First-principles data

Ca4Po3Te (Pm-3m) by r²SCAN+D3(BJ)-ATM => lowest zone-center optical phonon frequency (negative if imaginary) 43.15 cm⁻¹, average ε∞ 6.596, static refractive index n(0) averaged over directions 2.568, extraordinary minus ordinary refractive index 0.000
defect chalcopyrite Ga2CdSe4 by PET-OMat-S (machine-learned potential) => atomic volume 27.1 Å³/atom; vs expt.: volume 25.28 Å³/atom (diffraction)
cesium silver iodide Cs2AgI (R3m) by DFT (r2SCAN) (remark: without LO-TO splitting) => ω_max(Γ) 66 cm⁻¹
intermetallic AuInSn (P6_3mc) by PET-OMAD-S (machine-learned potential) => atomic volume 23.7 Å³/atom
palladium tin selenide Pd3SnSe5 (R3) by MACE-MPA-0 (machine-learned potential) => formation energy from the elements -0.31 eV/atom
CdPb2O2I2 (C2/m) by r²SCAN+rVV10 (remark: doubtful) => average electron effective mass 0.44 mₑ
Ir3PtSn8 (Pm-3m) by MACE-MPA-0 (machine-learned potential) => isotropic aggregate VS 1.647 km s⁻¹, ΘD (elastic) 196.5 K
Mg4Ta2O9 (P63/m) by SevenNet-l3i5 (machine-learned potential) => lowest zone-center optical phonon frequency (negative if imaginary) -131.5 cm⁻¹
molybdenum platinum sulfide Mo2PtS6 (C2/m), constrained to the Sn2PtS6 lattice by OFR2 => density of states within about 0.2 eV of the Fermi energy 0.456 states/eV per atom
HfSnO4 (Cmmm) by hybrid DFT (HSE06) => computed band-gap energy 4.11 eV
niobium vanadium boride NbVB8 (C2/m), under 12 GPa pressure by hybrid DFT (HSE06) => lowest zone-center optical phonon frequency (negative if imaginary) 247.5 cm⁻¹
AlB2P2Sb (P3m1) by DFT-PBEsol (remark: doubtful: the gap is so narrow that the bands may be inverted) => harmonic mean of the directional hole effective masses 0.284 mₑ
cobalt iodide CoI3 (R-3), under 3 GPa pressure by r²SCAN+rVV10 => computed band-gap energy 0.76 eV
InAlN2 (Pmc21), -2.4% biaxial strain in the (010) plane by DFT (r2SCAN) => cell length a 3.215 Å, b-axis lattice constant 5.881 Å, unit-cell parameter c 5.245 Å, ρ 5.687 g/cc, mean nearest-neighbor separation 1.937 Å, minimum first-shell coordination distance d_min of In 2.117 Å
CdZn4S2Te3 (R3m), -0.8% biaxial strain in the (10-10) plane by hybrid DFT (HSE06) => lowest zone-center optical phonon frequency (negative if imaginary) 28.71 cm⁻¹
GaInSSe (P6_3mc), strained +1.5% in shear between [1-100] and [0001] by HSE06+D3 => mean nearest-neighbor separation 2.491 Å, minimum first-shell coordination distance d_min of Se 2.587 Å, distance from Se to its farthest first-shell neighbor 2.588 Å